At the HSE06 hybrid DFT level, elpasolite Cs2NaSmF6 (remark: 4f levels left out) shows a calculated min. direct gap of 9.10 eV. At the HSE06 hybrid DFT level, Ag3TaS4 (P-43m, no. 215) shows a calculated min. direct gap of 3.30 eV and a calculated band gap with SOC of 2.73 eV. At the rev-vdW-DF2 level, Bi2MnTe4 (R-3m, no. 166) shows a calculated min. direct gap of 0.54 eV. In the lab, it shows a band gap of 0.17 eV (single crystal, 30 K, infrared interband onset). At the HSE06 hybrid DFT level, zinc-blende ZnPo shows a calculated min. direct gap of 0.54 eV. At the HSE06 hybrid DFT level, Zn4V2O9 (P21) shows a calculated min. direct gap of 4.27 eV, a calculated density of 4.60 g cm⁻³ and an energy relative to competing phases of 17 meV atom⁻¹. At the HSE06 hybrid DFT level, KCuO (I4/mmm, no. 139) shows a calculated min. direct gap of 2.87 eV, a calculated density of 3.27 g cm⁻³ and an energy relative to competing phases of -62 meV atom⁻¹. As measured, KCuO (KAgO type, I-4m2) has a density of 3.32 g/cm³ (X-ray density). At the HSE06 hybrid DFT level, SrB4O7 (Pmn21, no. 31) shows a calculated min. direct gap of 9.59 eV. At the HSE06 hybrid DFT level, CaCO3 (P321, no. 150) shows a calculated min. direct gap of 7.41 eV. According to r2SCAN meta-GGA, β-HfB2O5 has a calculated min. direct gap of 5.15 eV. At the HSE06 hybrid DFT level, 3R-AgFeO2 shows a calculated min. direct gap of 2.55 eV, a calculated density of 6.51 g cm⁻³ and an energy relative to competing phases of -10 meV atom⁻¹. Measurements on it find an optical gap of 1.82 eV (3-layer polytype, powder, diffuse reflectance) and a density of 6.39 g/cm³ (delafossite, single crystal, Berman balance in toluene). At the HSE06 hybrid DFT level, ordered Ga0.5Al1.5O3 (P-1, no. 2) shows a calculated min. direct gap of 5.94 eV. When Ga0.5Al1.5O3 (alloy, R-3c) is measured, the band gap is 7.88 eV (film, XPS energy-loss onset). At the HSE06 hybrid DFT level, SrCuF4 (I4/mcm, no. 140) shows a calculated min. direct gap of 5.61 eV, a calculated density of 4.38 g cm⁻³ and an energy relative to competing phases of -12 meV atom⁻¹. At the r2SCAN meta-GGA level, ordered ZnGe0.5Si0.5P2 (I-4, no. 82) shows a calculated min. direct gap of 1.66 eV. At the HSE06 hybrid DFT level, Pb2SbI (R-3m, no. 166) shows a calculated min. direct gap of 0.25 eV and a calculated band gap with SOC of 0.00 eV. According to r2SCAN meta-GGA, AlTaO4 (Cmmm, no. 65) has a calculated min. direct gap of 2.41 eV. At the HSE06 hybrid DFT level, BaCe2EuO6 (Pmc21, no. 26) shows a calculated min. direct gap of 1.49 eV, a calculated density of 6.78 g cm⁻³ and an energy relative to competing phases of 56 meV atom⁻¹. According to HSE06+D3, ZnInGaTe4 (I-4, no. 82) has a calculated min. direct gap of 1.88 eV, a calculated band gap with SOC of 1.47 eV, a calculated density of 5.96 g cm⁻³ and an energy relative to competing phases of 0 meV atom⁻¹. At the HSE06 hybrid DFT level, K2B4O5(OH)4·H2O (P-1, no. 2) shows a calculated min. direct gap of 7.15 eV. According to HSE06 hybrid DFT, SrAu2GeSe4 (I222) has a calculated min. direct gap of 1.14 eV. At the HSE06 hybrid DFT level, KGd2CuSe4 (Cmcm, no. 63) shows a calculated min. direct gap of 1.86 eV. At the HSE06 hybrid DFT level, behierite (TaBO4) shows a calculated min. direct gap of 5.30 eV, a calculated density of 8.04 g cm⁻³ and an energy relative to competing phases of -56 meV atom⁻¹. In experiments on TaBO4 (I41/amd), the density is 7.86 g/cm³ (behierite). At the HSE06 hybrid DFT level, AgBiW2O8 (C2/m) shows a calculated min. direct gap of 3.99 eV. At the HSE06 hybrid DFT level, high-temperature GeS2 shows a calculated min. direct gap of 3.47 eV. According to HSEsol, Mg2Ge3O8 (P4332) has a calculated min. direct gap of 5.55 eV, a calculated band gap with SOC of 5.50 eV, a calculated density of 4.77 g cm⁻³ and an energy relative to competing phases of 42 meV atom⁻¹.